DFT results

Compound, Space group, System, Theory, Remark, Result, lab value
Li2CuPS4, I-4, -, r2SCAN meta-GGA, -, K0 48 GPa, -
GaClF2(001), No. 2, -, r2SCAN+rVV10, -, ionization potential (semilocal DFT) 8.16 eV; electron affinity Eea calculated with a semilocal XC functional 4.59 eV, -
Ba3PtO, No. 221, -, r2SCAN+rVV10, -, shear modulus 14 GPa; elastic modulus (E) 37 GPa, -
Li11Ti24N36, No. 47, -, DFT (PBEsol), -, shear modulus 152 GPa; elastic modulus (E) 371 GPa, -
GeSbBr, P-3m1, -, r2SCAN+D4, -, sliding barrier ΔE_slide 0.81 meV/Å^2; sliding energy barrier (higher value if there are two interlayer gaps) 3.35 meV/Å^2, -
NaTi5O4, No. 166, -, r2SCAN+rVV10, -, cell volume per atom 11.5 Å^3/atom, -
Rb3Ba5TiNb2VO15(O2), No. 1, -, r2SCAN meta-GGA, -, net spin moment 0.00 μB per atom, -
HgZn2Be2S5, No. 36, phosphorus incorporated on the sulfur sublattice (P_S), "r2SCAN+rVV10, against HSE06's band edges", -, deepest defect level measured from the nearest band edge 0.85 eV; defect donor level below the conduction band edge 2.88 eV; acceptor energy level EA measured from the top of the valence band 0.85 eV; classical capture barrier height in the configuration coordinate diagram 3.71 eV; E_peak of the acceptor emission 2.20 eV, -
Cs2Mg2CdS4(001), No. 72, -, r2SCAN+rVV10, -, surface energy per unit area 0.36 J/m2, -
ScGe3Nb10S20, No. 12, -, r2SCAN meta-GGA, -, mass density 4.64 g/cc; atomization energy per atom 5.27 eV per atom; D(EF) 0.139 per eV per atom, -
Ca7Al4Ge6, No. 65, -, r2SCAN meta-GGA, -, cell volume per atom 24.1 Å^3/atom, -
Cu6P2Se5S3, No. 6, -, DD-RSH-CAM with spin-orbit coupling, -, calculated band-gap energy 1.69 eV, -
KPt2Ge, No. 140, face: (0 0 1), "a learned potential, on slabs that it relaxed and DFT didn't", -, "⟨γ⟩_Wulff (MLIP-relaxed slabs, not DFT-relaxed) 0.72 J/m2; area fraction of the dominant facet family in the Wulff shape (MLIP-relaxed slabs, no DFT relaxation) 35 %; Wulff shape flatness (MLIP-relaxed slabs, no DFT relaxation) 1.55; elongation of the Wulff construction from slabs optimized with a machine learning interatomic potential but not with DFT 1; sphericity of the equilibrium crystal shape from slabs relaxed with a machine-learning potential rather than DFT 0.94; A({001})/A_total in the Wulff construction (slabs relaxed by MLIP only, not DFT) 1 %", -
GeTe, P213, -, r2SCAN meta-GGA, -, shear modulus 21 GPa; elastic modulus (E) 44 GPa, "GeTe (R3m): shear modulus = 23.4 GPa (ultrasonic pulse-echo time of flight); GeTe (rhombohedral, R3m): Young's modulus = 58.5 GPa (ceramic, 300 K, derived from ultrasonic sound velocities)"
Mg4ZrS5(10-11), No. 194, -, r2SCAN meta-GGA, may be polar, surface energy per unit area 1.13 J/m2, -
Ca2Mg3H2Si2O8, No. 14, -, r2SCAN meta-GGA, -, E_form -2.71 eV per atom, -